With PBEsol, we obtain for orthorhombic LaSnSiSb [#47] a volume of 24.3 Å³/atom.

Calculations on monoclinic Ag2Ga2S3Te [#5] with PBEsol yield a volume of 22.9 Å³/atom.

Calculations on orthorhombic Sc2AgCu [#63] with N12 yield a volume of 18.3 Å³/atom.

Calculations on trigonal Sc2InGaN4 [#156] (uniaxially strained by +1.6% along [0001]) with optB88-vdW yield a volume of 14.2 Å³/atom.

With rVV10, we obtain for tetragonal Ta2AuZn [#123] a volume of 17.2 Å³/atom.

With r2SCAN, we obtain for rhombohedral Rb3Ag3Sb2 [#166] a volume of 34.0 Å³/atom.

Calculations on Nb4B2SnS [P-6m2] with r2SCAN yield a volume of 15.3 Å³/atom.

With HSE12s, we obtain for tetragonal LaMo2Ge2C [#123] a volume of 16.7 Å³/atom.

Calculations on hexagonal FrYS2 [#194] with r2SCAN yield a volume of 29.9 Å³/atom.

Calculations on trigonal AlB2P3 [#156] (4 GPa) with LDA yield a volume of 13.7 Å³/atom.

With MACE-MPA-0 (machine-learned potential), we obtain for cubic YZrInGa [#216] a volume of 23.0 Å³/atom.

With PET-MAD-S 1.6 (machine-learned potential), we obtain for Fr2AgInCl6 [Fm-3m] a volume of 29.1 Å³/atom.

With optPBE-vdW, we obtain for rhombohedral SrTlSCl [#160] a volume of 31.8 Å³/atom.

Calculations on rhombohedral Mg5SSe4 [#160] with r²SCAN+D3(BJ)-ATM+SOC yield a volume of 25.2 Å³/atom.

With HSE06, we obtain for TiTa2W [C2] a volume of 17.2 Å³/atom.

With MACE-MPA-0 (machine-learned potential), we obtain for orthorhombic CdPtSn2O6 [#65] (uniaxially strained by -1.5% along [001]) a volume of 13.0 Å³/atom.

With MS2, we obtain for hexagonal Ni2Si3 [#194] a volume of 12.7 Å³/atom.

With GAM, we obtain for orthorhombic ZnCuAl [#40] a volume of 14.1 Å³/atom.

Calculations on trigonal GaAl2As3 [#157] with GFN1-xTB (tight binding) yield a volume of 22.4 Å³/atom.

Calculations on monoclinic TiPtSSe3 [#6] (under biaxial strain of -0.75% in the (100) plane) with HSE06+D3(BJ) yield a volume of 19.2 Å³/atom.

With r2SCAN, we obtain for K2ScH5 [P4/mmm] a volume of 19.5 Å³/atom.

Calculations on RbO2Cl [Cmcm] with PET-MAD-S 1.6 (machine-learned potential) yield a volume of 19.8 Å³/atom.

Calculations on Al2InGaPSb3 [Amm2] with MACE-MPA-0 (machine-learned potential) yield a volume of 29.0 Å³/atom.

With r2SCAN, we obtain for rhombohedral In3Ga2Al2P7 [#160] a volume of 22.6 Å³/atom.

Calculations on hexagonal Ni6Ge2Si [#174] with LDA yield a volume of 11.0 Å³/atom.

With MACE-MPA-0 (machine-learned potential), we obtain for SnSiO4 [I-4] a volume of 18.6 Å³/atom.

In experiments on unstrained Pt3Ag (Pm-3m), the volume is 14.83 Å³/atom (diffraction). With SevenNet-l3i5 (machine-learned potential), we obtain for L12 Pt3Ag [#221] (under biaxial strain of +0.8% in the (001) plane) a volume of 16.2 Å³/atom.

With HSE06, we obtain for tetragonal Zr2Ag3 [#129] (under biaxial strain of +1% in the (100) plane) a volume of 19.5 Å³/atom.

Calculations on Nb2TaIr [P42/mmc] with PET-MAD-S 1.6 (machine-learned potential) yield a volume of 17.0 Å³/atom.

With r²SCAN+SOC, we obtain for hexagonal Hf6PtAl2 [#189] a volume of 20.1 Å³/atom.

Calculations on Cd2HgZnTeSe2S [Pm] with Stillinger-Weber (force field) yield a volume of 27.1 Å³/atom.

With r2SCAN, we obtain for W2RhC [P63/mmc] a volume of 13.0 Å³/atom.